DFT results

Crystal, Space group, experimental value, Theory, Result
monoclinic Gd2Sc2BI5, "C2/m, #12", -, r²SCAN+rVV10 shifted to the HSE06 gap, static refractive index n(0) 3.84; ion-clamped dielectric constant 14.7; index of refraction at 589 nm 2.41; birefringence Δn at long wavelengths 2.238; Δn at 589 nm 0.958; direct optical absorption onset E_onset at 1 μm⁻¹ 0.46 eV
tetragonal K4RhSbCl12, "P4/mmm, #123", -, r²SCAN+rVV10 shifted to the HSE06 gap, static refractive index n(0) 1.87; ion-clamped dielectric constant 3.49; index of refraction at 589 nm 1.77; birefringence Δn at long wavelengths 0.039; Δn at 589 nm 0.287; direct optical absorption onset E_onset at 1 μm⁻¹ 1.63 eV
rock-salt lead selenide, -, "refractive index 4.65 (at 1240 nm), electronic permittivity 22.9", r²SCAN+rVV10 shifted to the HSE06 gap, static refractive index n(0) 4.10; ion-clamped dielectric constant 16.8; index of refraction at 589 nm 5.34; direct optical absorption onset E_onset at 1 μm⁻¹ 0.94 eV; computed offset of the absorption onset above the band gap 0.22 eV; direct optical absorption onset E_onset at 10 μm⁻¹ 1.77 eV
tetragonal YPaGe2O8, "I-4m2, #119", -, r²SCAN shifted to the HSE06 gap+SOC, static refractive index n(0) 1.92; ion-clamped dielectric constant 3.68; index of refraction at 589 nm 1.96; birefringence Δn at long wavelengths 0.080; Δn at 589 nm 0.086; V-number 34
CsK2Mo3F12, R-3m, -, r²SCAN+U shifted to the HSE06 gap, static refractive index n(0) 1.51; ion-clamped dielectric constant 2.29; index of refraction at 589 nm 1.53; birefringence Δn at long wavelengths 0.036; Δn at 589 nm 0.037; V-number 49
Sr4MnSn3O12, Im-3m, -, r²SCAN+U shifted to the HSE06 gap, static refractive index n(0) 2.03; ion-clamped dielectric constant 4.13; index of refraction at 589 nm 2.10; V-number 19; direct optical absorption onset E_onset at 1 μm⁻¹ 3.56 eV; computed offset of the absorption onset above the band gap 0.33 eV
monoclinic Y4O(NO3)(OH)9 (yttrium oxide hydroxide nitrate), "P2_1, #4", -, r²SCAN shifted to the HSE06 gap, static refractive index n(0) 1.69; ion-clamped dielectric constant 2.85; index of refraction at 589 nm 1.71; birefringence Δn at long wavelengths 0.071; Δn at 589 nm 0.076; V-number 56
monoclinic C10H14O3S2, "P2_1, #4", -, r²SCAN+rVV10 shifted to the HSE06 gap, static refractive index n(0) 1.76; ion-clamped dielectric constant 3.09; index of refraction at 589 nm 1.80; birefringence Δn at long wavelengths 0.093; Δn at 589 nm 0.115; V-number 23
cubic Tl2TcCl6, "Fm-3m, #225", -, r²SCAN+rVV10 shifted to the HSE06 gap, static refractive index n(0) 2.14; ion-clamped dielectric constant 4.58; index of refraction at 589 nm 2.24; V-number 13; direct optical absorption onset E_onset at 1 μm⁻¹ 3.11 eV; computed offset of the absorption onset above the band gap 0.36 eV
orthorhombic LaGdZr2O7, "Imma, #74", -, r²SCAN shifted to the HSE06 gap, static refractive index n(0) 2.04; ion-clamped dielectric constant 4.15; index of refraction at 589 nm 2.08; birefringence Δn at long wavelengths 0.001; Δn at 589 nm 0.001; V-number 39
triclinic Sc2SiO4(CO3), "P-1, #2", -, r²SCAN shifted to the HSE06 gap, static refractive index n(0) 1.85; ion-clamped dielectric constant 3.43; index of refraction at 589 nm 1.88; birefringence Δn at long wavelengths 0.093; Δn at 589 nm 0.098; V-number 49
monoclinic K3GdI6, "C2, #5", -, r²SCAN+rVV10 shifted to the HSE06 gap, static refractive index n(0) 1.75; ion-clamped dielectric constant 3.05; index of refraction at 589 nm 1.78; birefringence Δn at long wavelengths 0.005; Δn at 589 nm 0.006; V-number 29
LiCeBrCl4, C2/m, -, r²SCAN+rVV10 shifted to the HSE06 gap, static refractive index n(0) 2.16; ion-clamped dielectric constant 4.66; index of refraction at 589 nm 1.98; birefringence Δn at long wavelengths 0.311; Δn at 589 nm 0.607; direct optical absorption onset E_onset at 1 μm⁻¹ 1.63 eV
rhombohedral Li3Cr3TiO8, "R-3m, #166", -, r²SCAN+U shifted to the HSE06 gap, static refractive index n(0) 2.05; ion-clamped dielectric constant 4.19; index of refraction at 589 nm 2.10; birefringence Δn at long wavelengths 0.200; Δn at 589 nm 0.223; V-number 30
orthorhombic VO(OH) (vanadium oxyhydroxide), "Pnma, #62", -, r²SCAN+U shifted to the HSE06 gap, static refractive index n(0) 2.12; ion-clamped dielectric constant 4.49; index of refraction at 589 nm 2.30; birefringence Δn at long wavelengths 0.098; Δn at 589 nm 0.201; direct optical absorption onset E_onset at 1 μm⁻¹ 2.44 eV
Tl2CeGeSe4, P2/m, -, r²SCAN+rVV10 shifted to the HSE06 gap, static refractive index n(0) 3.42; ion-clamped dielectric constant 11.7; index of refraction at 589 nm 4.01; birefringence Δn at long wavelengths 0.123; Δn at 589 nm 0.468; direct optical absorption onset E_onset at 1 μm⁻¹ 1.08 eV